Simulation summary

Crystal & Space group & expt. & Theory & Result \\
\hline
TlCl & Pm-3m & density 7.004 g/cm³ (cubic), cohesive energy 2.6 eV per atom & r2SCAN+rVV10 & density 7.29 g/cm³; cohesive energy 3.05 eV/atom \\
germanium dioxide & I4_1/amd, no. 141 & - & r2SCAN, averaged at 300 K & mean hole mass 2.827 mₑ \\
Cs2ZnSiTe4 & C2 & - & r2SCAN & volume 41.2 Å³ per atom \\
CsCl-type MgTl & - & - & r2SCAN+rVV10 & width of the clear window above the lowest plasmon 0.00 eV; width of the hyperbolic range of photon energy 0.00 eV; chroma C* 35; lightness L* 84; redness a* 34; yellowness b* -4 \\
strontium peroxide & I4/mmm, no. 139 & - & DD-r2SCANH with spin-orbit coupling & excess of the least direct gap over the band gap by DD-r2SCANH 0.00 eV \\
K5V3F20 & P-1, no. 2 & - & r2SCAN & net magnetic moment 0.00 μB per atom \\
ZnTe & P6422 & ZnTe (F-43m): band gap 2.3 eV (300 K) & HSE06 & calculated band gap 1.44 eV \\
BiSeI & Pnma & - & r2SCAN, of the electrons alone, at long wavelengths & birefringence 0.392; refractive index 3.221 \\
Pt3Al5Si & P4/nmm, no. 129 & - & r2SCAN & net magnetic moment 0.00 μB per atom \\
KSrPt2P2 & P-3m1 & - & r2SCAN+rVV10, from the optical spectrum & plasma energy of the free electrons 5.66 eV \\
monoclinic sodium antimony disulfide & - & - & a calculation of effective masses (r2SCAN on HSE06's structure, without spin-orbit coupling) & hole mass in the lightest direction 0.31 mₑ; hole mass in the heaviest direction 0.91 mₑ; holes' distance to the next band at their edge 0.83 eV; electrons' least distance to the next band, among the states near their edge 0.00 eV; holes' least distance to the next band, among the states near their edge 0.76 eV; mean mass of the heavier carrier in r2SCAN 0.46 mₑ \\
BaCaTi2O6 & Amm2, no. 38 & - & r2SCAN & net magnetic moment 0.00 μB per atom \\
Li4BeAl3 & P-4m2, no. 115 & - & r2SCAN & net magnetic moment 0.00 μB per atom \\
CaBeI4 & I4_1/a, no. 88 & - & r2SCAN+rVV10 & net magnetic moment 0.00 μB per atom \\
beta-tellurium monoiodide & - & - & r2SCAN+rVV10 with independent particles and G0W0's gap, at 1064 nm & birefringence at 1064 nm, if that lies below the direct gap 0.595; refractive index at 1064 nm, if that lies below the direct gap 3.61 \\
molybdenum diselenide & P6_3/mmc, no. 194 & size of the birefringence 1.44 (layered, uniaxial, at 1550 nm, optically negative, spectroscopic ellipsometry), refractive index 4.8 (2H, at 630 nm, Kramers-Kronig reflectivity) & HSE06+D3, of the electrons alone, at long wavelengths & birefringence 1.112; refractive index 3.650 \\